First-principles data

| formula | symmetry | experiment | functional | result |
|---|---|---|---|---|
| Ba3Pt3Zn | Cmcm | - | r2SCAN meta-GGA | mean Bader charge (Ba) 1.18 e; mean Bader charge (Pt) -1.22 e; mean Bader charge (Zn) 0.14 e |
| Br8 In3 Mn1 Rb3 | R-3m, no. 166 | - | r²SCAN+U+rVV10 | site moments (Mn) 4.60 μB |
| H4 O9 P2 V1 | P4/ncc, no. 130 | - | r²SCAN+U shifted to the HSE06 gap | onset of direct absorption at 1 per μm 6.17 eV; calculated onset above band gap 2.04 eV; onset of direct absorption at 10 per μm 6.26 eV; direct absorption at 589 nm 0.00 per μm; efficiency of an ideal solar cell 0.5 μm thick by direct absorption 0.0 % |
| Ir1 Pt5 Ti2 | Pbam, no. 55 | - | r2SCAN meta-GGA | plasma frequency 3.12 eV; rms Fermi velocity 3.53 ×10⁵ m/s; resistivity times mean free path 20.2 ×10⁻¹⁶ Ω m²; lowest plasma frequency 2.90 eV; highest plasma frequency 3.47 eV; resistivity times mean free path along best axis 16.0 ×10⁻¹⁶ Ω m² |
| CuSe2O5 (copper diselenite) | Pbcn, no. 60 | CuSe2O5 (C2/c): ordered moment 0.52 μB (for Cu, at 6 K, by neutron diffraction, on a single crystal) | HSE06 hybrid DFT | sizes of the largest moments within atomic spheres (Cu) 0.79 μB |
| CrB2O6 | Ibam | - | r2SCAN meta-GGA | volume 10.6 Å³/atom |
| C2H6TeSBr4 | P-1 | - | r²SCAN+rVV10 | field gradient Vzz (Te) 8.32 ×10²¹ V/m²; field gradient's asymmetry (Te) 0.83; field gradient Vzz (S) -15.9 ×10²¹ V/m²; field gradient's asymmetry (S) 0.84; quadrupole coupling size (S) 26.8 MHz; highest NQR line (S) 14.9 MHz |
| LuCu6O8I | Fm-3m | - | r2SCAN meta-GGA | unscreened plasma energy of free electrons 1.64 eV; lowest plasmon 12.08 eV; sunlight absorbed by an opaque piece 72 %; daylight through a 10 nm film 57 %; mean interband ε2 from 800 to 2500 nm 7.3 |
| Ge4 La2 Sr3 | P21/c, no. 14 | - | r2SCAN meta-GGA | electrons per atom (filled shells, Ge 4p) 3.4; band centre from the valence band top (filled shells, Ge 4p) -1.54 eV |
| NaEu(C2O4)(SO3)·3H2O | P-1, no. 2 | - | HSE06 hybrid DFT | calculated least direct gap 2.22 eV |
| Pb2 S6 Tl3 U1 | C2/m, no. 12 | - | r²SCAN+rVV10 | electron density of states mass 8.1 m_e; effective density of conduction states at 300 K 5.8e+20 per cm³; distance to the next conduction band of its spin 0.00 eV; hole density of states mass 24 m_e; effective density of valence states at 300 K 2.9e+21 per cm³; distance to the next valence band of its spin 0.25 eV |
| LaHf2Ni9 | R-3m | - | r2SCAN meta-GGA | net moment 0.04 μB/atom |
| Co1 F6 Li2 Ni1 | R3, no. 146 | - | r²SCAN+U | effective density of valence states at 300 K 1.6e+21 per cm³; distance to the next valence band of its spin 0.00 eV; distance to the valence top of the other spin 0.75 eV |
| C26H18N8O6 | P-1 | - | HSE06 hybrid DFT | calculated band gap 1.74 eV |
| Ir4 La1 Zn8 | I4/mmm, no. 139 | - | r2SCAN meta-GGA | mean Bader basin volume (La) 20.0 Å³; mean Bader basin volume (Ir) 20.3 Å³; mean Bader basin volume (Zn) 13.1 Å³ |
| Au1 Ca1 In3 | I4mm, no. 107 | - | r2SCAN meta-GGA | mean Bader basin volume (Ca) 16.0 Å³; mean Bader basin volume (Au) 30.6 Å³; mean Bader basin volume (In) 26.5 Å³ |
| Sc6HfZr3 | P21/m | - | r2SCAN meta-GGA | nearest neighbours (Sc–Zr) 2.87 Å; nearest neighbours (Sc–Hf) 3.03 Å; nearest neighbours (Sc–Sc) 3.14 Å |
| Ag5 F1 S2 | Cm, no. 8 | - | r2SCAN meta-GGA | mean Bader basin volume (Ag) 17.9 Å³; mean Bader basin volume (S) 20.3 Å³; mean Bader basin volume (F) 12.6 Å³ |
| Ir1 Mn4 V5 | P4/mmm, no. 123 | - | r2SCAN meta-GGA | interband ε2 (0.5 eV) 71; interband ε2 (0.75 eV) 41; interband ε2 (1 eV) 27; interband ε2 (1.25 eV) 25; interband ε2 (1.5 eV) 25; interband ε2 (2 eV) 20 |
| B2S3 (diboron trisulfide) | R-3c, no. 167 | - | r²SCAN+rVV10 | electrons per atom (filled shells, B 2p) 2.3; electrons per atom (filled shells, S 3p) 4.2; band centre from the valence band top (filled shells, S 3p) -2.65 eV |
| La2RhIrGe4 | Amm2 | - | r2SCAN meta-GGA | states at Fermi level with spin-orbit coupling 0.45 per eV per atom |
| Ag2 Pd1 Pt1 | P63/mmc, no. 194 | - | r2SCAN meta-GGA | states at the Fermi level per eV per atom of its element (Pd 4d) 0.70; states at the Fermi level per eV per atom of its element (Pt 5d) 0.54; states at the Fermi level per eV per atom of its element (Ag 4d) 0.036 |
| Ir2 Mg1 O6 Pd1 | Cmmm, no. 65 | - | r2SCAN meta-GGA | site moments (Ir) 0.41 μB |
| Pt1 Te1 Y2 | R-3m, no. 166 | - | r²SCAN+rVV10 | interband ε2 (3 eV) 7.2; interband ε2 (5 eV) 7.6 |